First-principles data

crystal, space group, system, functional, atomic volume [Å³ per atom], measured
Sc2LuTiO6, No. 155, -, MACE-MPA-0 (machine-learned potential), 12, -
ferruccite (NaBF4), -, (100) in-plane biaxial strain of +0.5%, SevenNet-0+D3(BJ) (machine-learned potential), 12, unstrained NaBF4 (Cmcm): volume 12.11 Å³/atom (diffraction)
CdMg3O4, No. 8, -, MACE-MPA-0 (machine-learned potential), 13, -
GaCu2ScO4, No. 164, -, PBE, 12, -
In3Al5P2As2Sb4, No. 8, -, PBE, 28, -
cubic PbZrO3, Pm-3m, -, vdW-DF-cx, 14, "PbZrO3 (Pbam): volume 14.27 Å³/atom (100 K, diffraction)"
Mg4GeSiO8, No. 82, -, SevenNet-0 (machine-learned potential), 12, -
Si2GeSn, P3m1, -, LDA, 23, -
TiIr3O8, C2/m, +1.2% uniaxial strain along [010], PBEsol, 11, -
ZrHfF8, No. 3, -, PBE+D3(BJ), 13, -
CoCu3, P-6m2, -, EAM (force field), 12, -
β-Sn3N4, -, -, PET-OMAD-S (machine-learned potential), 17, -
WN, No. 186, +1% axial strain in the [0001] direction, PBEsol, 10, unstrained WN (P-6m2): volume 10.23 Å³/atom (diffraction)
Ga8P3As5, No. 3, -1.5% axial strain in the [100] direction, r2SCAN, 22, -
H3Cu2O3Cl, R-3m, -, MACE-MPA-0 (machine-learned potential), 11, volume 10.50 Å³/atom (diffraction)
BaAg2Se2, I4/mmm, +2% biaxial strain in the (001) plane, PBE, 26, -